formula & space group & system & theory & remark & result & measured \\
\hline
monoclinic ordered Hf0.5Ti0.5SeTe & Pm & +0.5% biaxial strain in the (100) plane & r²SCAN+D3(BJ) & without LO-TO splitting & top optical phonon 268 cm-1 & - \\
rhombohedral lanthanum lutetium oxide & R-3 & - & DFT-r2SCAN & without LO-TO splitting & top optical phonon 571 cm-1 & - \\
Heusler MnCo2Si & Fm-3m & +3% biaxial strain in the (110) plane & WC & - & density of states within about 0.2 eV of the Fermi level 0.323 states/eV per atom; mean Fermi velocity 4.891 10⁵ m/s; spin polarisation near the Fermi level 98.95 %; largest spin moment on one atom 2.922 μB & unstrained MnCo2Si (Heusler, Fm-3m): ordered moment 3.57 μB (for Mn) \\
monoclinic AlGaTe3 & Cc & -1% biaxial strain in the (100) plane & HSE12s & - & theoretical smallest direct gap 1.438 eV; energy relative to the unstrained cell 1.215 meV/atom; mean in-plane stress, positive in tension -0.622 GPa & - \\
tetragonal zinc tin antimonide & I-42d & -3% uniaxial strain along [110] & DFT-r2SCAN & - & mean transverse strain 0.745 % & - \\
cubic CNZr8 & Fm-3m & - & OFR2 & - & density of states within about 0.2 eV of the Fermi level 0.988 states/eV per atom & - \\
fcc iridium & Fm-3m & - & TM & - & volume 14.1 Å³/atom & volume 14.15 Å³/atom (diffraction) \\
cubic F6He2MgTi & Fm-3m & - & SevenNet-l3i5 (machine-learned potential) & without LO-TO splitting & top optical phonon 646 cm-1 & - \\
τ-MnAl & P4/mmm & - & r²SCAN+SOC & - & density of states within about 0.2 eV of the Fermi level 0.511 states/eV per atom; largest spin moment on one atom 2.843 μB; largest orbital moment on one atom, in size 0.013 μB & MnAl (τ, P4/mmm): ordered moment 1.94 μB (for Mn) \\
AgHg2BSe4 & I-4 & +1.6% biaxial strain in the (001) plane & DFT (LDA) & - & energy relative to the unstrained cell 2.077 meV/atom; mean in-plane stress, positive in tension 0.900 GPa & - \\
cubic IrMo7 & Pm-3 & on the lattice of Ta7Ir & LAK & doubtful & density of states within about 0.2 eV of the Fermi level 0.848 states/eV per atom & - \\
rhombohedral As2Ba3H3Mg3Sb & R3 & - & PET-MAD-S 1.6 (machine-learned potential) & - & bulk modulus 37 GPa & - \\
MoPtAl2 & P4/mmm & - & SevenNet-l3i5 (machine-learned potential) & - & energy of formation -0.54 eV/atom & - \\
AuNCO & Cmcm & - & r²SCAN+D3(BJ) & doubtful & lattice constant b 13.53 Å & - \\
tetragonal ordered Ge0.25Si0.75 & P-4m2 & +2.4% uniaxial strain along [100] & DFT-PBEsol & - & volume 20.9 Å³/atom & - \\
monoclinic BiLaNa2S3Te & Pm & +1% uniaxial strain along [001] & GW (G₀W₀@r²SCAN) & - & theoretical smallest direct gap 2.966 eV & - \\
triclinic CdSc2SeTe3 & P1 & - & DFT-HSE06 & - & theoretical band gap 2.26 eV & - \\
trigonal Ca2O2SeTeZn2 & P3m1 & - & DFT-PBEsol & without LO-TO splitting & top optical phonon 580 cm-1 & - \\
Y2ZrC3 & I4/mmm & - & DFT-r2SCAN & - & energy of formation -0.42 eV/atom & - \\
trigonal InRb2S4Sc & P-3m1 & - & SCAN+rVV10 & doubtful & hole mass (harmonic mean over directions) 0.622 m_e & - \\
CsCdBiCl6 & P312 & on the lattice of TlCdBiCl6 & PET-OMAD-S (machine-learned potential) & - & lowest optical phonon at the zone centre (negative if imaginary) -27.71 cm⁻¹ & - \\
tetragonal In2LaSc4Te4Y & I4mm & - & AM05 & - & theoretical band gap 0.00 eV & - \\
tetragonal Cr4Ru & I4/m & - & PBEsol+DMFT & - & theoretical band gap 0.00 eV & - \\
tetragonal ordered Mg0.5Cd0.5Pt & I4/mmm & - & MACE-MPA-0 (machine-learned potential) & - & shear modulus (Hill average) 54.91 GPa; Young's modulus (Hill average) 144.5 GPa; elastic constant C11 188.8 GPa; elastic constant C12 97.20 GPa; elastic constant C13 109.6 GPa; elastic constant C33 168.7 GPa & - \\
AuSb & P63/mmc & - & OFR2 & - & density of states within about 0.2 eV of the Fermi level 0.387 states/eV per atom; mean Fermi velocity 8.531 10⁵ m/s & - \\
rhombohedral As2CaGa2O7 & R32 & - & DFT-PBEsol & - & hole mass (harmonic mean over directions) 2.913 m_e & - \\
MnCoRuSn & Pmmm & - & OFR2 & - & net moment 1.02 μB/atom & - \\
tetragonal lithium gallium telluride & I4/mcm & - & DFT-PBEsol & - & energy of formation -0.51 eV/atom & - \\
cubic InPtSi & F-43m & - & r²SCAN+rVV10 & - & volume 19.0 Å³/atom & - \\
tetragonal AlCaHfPt2 & I-4m2 & - & DFT-HSE06 & - & density of states within about 0.2 eV of the Fermi level 0.513 states/eV per atom & - \\
PdNi2Al & P4/mmm & - & LDA (VWN) & - & net moment 0.13 μB/atom & - \\
tetragonal AgCl4In & I-4 & at 3 GPa & DFT-r2SCAN & without LO-TO splitting & top optical phonon 326 cm-1 & - \\